DFT results

When CsNaHgTe2 [I-4m2] is calculated with PET-OMat-S (machine-learned potential) (remark: without LO-TO splitting), the highest Γ-point phonon frequency is 185 cm^-1.
When ZrTi₂SnS₈ [P2/m] (-0.75% (001) biaxial strain) is calculated with r2SCAN+D3(BJ) (remark: without LO-TO splitting), the highest Γ-point phonon frequency is 387 cm^-1.
We ran r2SCAN+rVV10 on ordered Co₅Si₀.₅Ge₀.₅ [C2/m] and found that its heat of formation is -0.1 eV atom⁻¹.
We ran PBEsol on Cs₂Te₅ [C2/m] (remark: without LO-TO splitting) and found that its highest Γ-point phonon frequency is 150 cm^-1.
We ran LDA (VWN) on Cs₂Li₄BiSb [Pmm2] and found that its calculated band gap E_g is 0.4 eV.
We ran r2SCAN on Al₂Cu [Pmmm] and found that its average volume per atom is 14 Å³ per atom. When Al2Cu (I4/mcm) is measured, the volume is 14.96 Å³/atom (diffraction).
When AlSc₃Ru₂ [P4/mmm] is calculated with PBEsol+SOC, the density of states N(E) averaged over approximately E_F ± 0.2 eV is 0.510 states/eV per atom.
We ran PBEsol on ordered CsSr₀.₅Ca₀.₅IBr₂ [I4/mmm] (remark: without LO-TO splitting) and found that its highest Γ-point phonon frequency is 211 cm^-1.
We ran r2SCAN on Al₃B₂N₅ [R3m] and found that its heat of formation is -1.2 eV atom⁻¹.
When ZrAuZn2 [Fm-3m] is calculated with RPA@r2SCAN, the heat of formation is -0.3 eV atom⁻¹.
When CrSbF₆ [R3̄] (constrained to the MoSbF₆ lattice) is calculated with r2SCAN, the mean nearest-neighbor separation is 1.960 angstrom and the mean distance d_avg of the 6 nearest atoms from the Cr site is 1.925 angstrom.
We ran PET-OMat-S (machine-learned potential) on CsAlH₂ [Cmcm] (remark: without LO-TO splitting) and found that its highest Γ-point phonon frequency is 1567 cm^-1.
When TiNbCN [P4/mmm] is calculated with LDA, the density of states N(E) averaged over approximately E_F ± 0.2 eV is 0.367 states/eV per atom and the average electron speed at the Fermi level is 7.376 10⁵ m/s.
When GeCu₂O₄ [Fddd] (+1% (110) biaxial strain) is calculated with PBEsol (remark: doubtful: it relaxed to a cell whose proportions differ from the given one's by over 8%; without LO-TO splitting), the highest Γ-point phonon frequency is 725 cm^-1.
We ran HSE06 on ordered Zn₀.₄Cd₀.₆S₀.₂Se₀.₈ [Imm2] (+1.5% (001) biaxial strain, out-of-plane dimension fixed) and found that its calculated band gap E_g is 1.8 eV.
When Ba2H2O2ClBr [P3m1] is calculated with PBEsol, the calculated lowest direct band-gap energy E_dir is 4.562 eV.
We ran r2SCAN on ordered In₀.₅Ga₀.₅P₀.₅Sb₀.₅ [Cm] and found that its highest zone-center phonon frequency of the computed cell is 340.2 cm^-1.
We ran PBEsol on FeCoNi₂ [P4/mmm] and found that its c12 is 207.6 GPa, its c13 is 171.0 GPa, its c33 is 348.3 GPa, its c44 is 158.1 GPa, its highest spin moment of any atom is 2.715 μB and its Poisson's ratio from the Hill-averaged bulk and shear moduli is 0.285.
We ran AM05 on rutile germanium(IV) oxide (+5.4% shear deformation between [001] and [100]) and found that its strain energy E_s is 11.53 meV/atom and its tangential stress is 6.932 GPa.
When CaAgCl₃ [P3̄1m] is calculated with PBEsol, the average volume per atom is 26 Å³ per atom.
When LaCuO₃ [R3̄c] is calculated with PBEsol, the heat of formation is -2.1 eV atom⁻¹.
When Hf₂Cr₃Mn [R3̄m] is calculated with HSE06, the incompressibility is 219 GPa.
When Mg₄IrRhGe₂ [P6̄m2] is calculated with MACE-MPA-0 (machine-learned potential), the wavenumber of the lowest-lying optical phonon at the Brillouin zone centre (negative if imaginary) is 78.38 cm^-1.
When TaNi2Al [Fm-3m] (+0.5% biaxial strain in the (001) plane) is calculated with r2SCAN+rVV10, the density of states N(E) averaged over approximately E_F ± 0.2 eV is 0.544 states/eV per atom, the average electron speed at the Fermi level is 3.851 10⁵ m/s, the strain energy E_s is 0.311 meV/atom and the mean biaxial stress (tension positive) is 0.838 GPa.
We ran HSE12s on normal spinel magnesium aluminium oxide (+1.6% [110] uniaxial strain, lateral dimensions fixed) and found that its calculated band gap E_g is 7.4 eV.
When Pb2Sn2S3Te [Pmmm] is calculated with PBEsol, the heat of formation is -0.4 eV atom⁻¹.
We ran LDA on ordered CuS₀.₅Te₀.₅ [P4̄m2] and found that its c13 is 86.78 GPa, its c33 is 106.9 GPa, its c44 is 14.64 GPa, its Poisson's ratio from the Hill-averaged bulk and shear moduli is 0.445, its longitudinal acoustic velocity (polycrystalline average) is 4.146 km s⁻¹ and its transverse sound velocity v_t of the polycrystalline aggregate is 1.305 km s⁻¹.
We ran EV93 on KAgTl₂O₂ [Cm] and found that its ⟨ε_∞⟩ is 7.126 and its static refractive index n(0) averaged over directions is 2.670.
When ordered CsAgSe₀.₅Te₀.₅ [P6̄m2] is calculated with HSE06, the calculated lowest direct band-gap energy E_dir is 0.833 eV and the hole eff. mass (directional harmonic avg.) is 0.238 m_0.
We ran r2SCAN on MnGa₂S₂O₂ [C2] (remark: not the ground state) and found that its net magnetization is 0.7 μB/atom.
We ran PBEsol on Ta₃Ga₂B₂ [Immm] and found that its density of states N(E) averaged over approximately E_F ± 0.4 eV is 0.348 states/eV per atom, its Hill-averaged shear modulus G_H is 123.6 GPa, its E_Hill is 313.8 GPa, its highest zone-center phonon frequency of the computed cell is 851.4 cm^-1, its Poisson's ratio from the Hill-averaged bulk and shear moduli is 0.269 and its longitudinal acoustic velocity (polycrystalline average) is 5.512 km s⁻¹.
We ran HSE06 on MgGaAl [Imma] and found that its calculated band gap E_g is 0.0 eV.